Computed values

[HSE] α-CsCl (Pm-3m): computed bandgap = 6.54 eV [experiment: band gap = 8.3 eV]
[r²SCAN] orthorhombic NbMnP (Pnma): magnetic moment per atom = 0.54 μB/atom
[PBE0@PBE] hexagonal BN (P-6m2): computed bandgap = 6.42 eV [experiment: optical gap = 6.04 eV (deep-UV cryogenic micro-photoluminescence of the exciton)]
[vdW-DF-C09] cubic ReO3 (Pm-3m), Nb substituting for Re, 1 in 8 (remark: doubtful: it includes the strain energy of another functional's geometry): substitution energy E_sub = -2.93 eV
[LAK] trigonal CdZnSeTe(11-20) surface (P3m1), 4.3 Å thick layer: electron affinity χ = 3.11 eV
[MS2] monoclinic AlIn3P2AsSb (Pm), point defect Zn_In (next to 1 As, 1 P and 2 Sb), with 16.7% zinc: computed electronic gap between occupied and empty levels = 0.000 eV
[GGA-PBEsol] tetragonal ZrO2 (P42/nmc), point defect Cl_O, 1/16 substitution (remark: doubtful): cell spin magnetic moment = 1.002 μB, largest local magnetic moment (spin contribution) = 0.321 μB
[r²SCAN] rhombohedral Ga5N2P2As(11-20) surface (R3m), 7.2 Å thick layer: computed bandgap = 1.35 eV
[GGA-PBE] NiAs-type MgTe(10-10) surface, 18.3 Å thick layer: ionization potential = 5.65 eV
[GGA-PBEsol] TlSe-type InTlTe2(101) surface, 8.1 Å thick layer (remark: doubtful: the cells may differ in a second way, such as a distortion that only some of them made, so their differences needn't come from the stated change): electron affinity χ = 3.55 eV
[revPBE+D3(BJ)] rhombohedral Al2PAs(11-20) surface (R3m), 4.0 Å thick layer: electron affinity χ = 3.60 eV
[PBE+D3(BJ)] monoclinic TiSnS4 (P2/m), two-dimensional structure, 1-layer slab: cleavage energy = 0.40 J m⁻²